We ran r2SCAN+rVV10 on Zr3Ni2CuSn3 (Imm2) and found that its volume is 19.1 Å³ per atom.
We ran DFT (r2SCAN) on FeCoSn4 (I422) and found that its volume is 19.0 Å³ per atom.
We ran DFT (r2SCAN) on Na2Si2O5 (sodium disilicate) (I4/m) and found that its volume is 13.9 Å³ per atom. In the lab, Na2Si2O5 (P21/c) shows a volume of 13.09 Å³/atom (diffraction).
When Rb4Li8Bi3 (P-3m1) is calculated with r2SCAN+rVV10, the volume is 35.3 Å³ per atom.
When V2O3 (vanadium sesquioxide) (P2/c) is calculated with DFT (r2SCAN), the volume is 10.1 Å³ per atom. Experiment gives V2O3 (R-3c) a volume of 9.86 Å³/atom (diffraction).
We ran r2SCAN+rVV10 on Mg2In12Sn10PTe23 (Imm2) and found that its volume is 29.9 Å³ per atom.
We ran DFT (r2SCAN) on Hg5Ga16Ge3As24 (Pmm2) and found that its volume is 23.8 Å³ per atom.
We ran DFT (r2SCAN) on Zr2CBi2 (P63/mmc) and found that its volume is 23.9 Å³ per atom.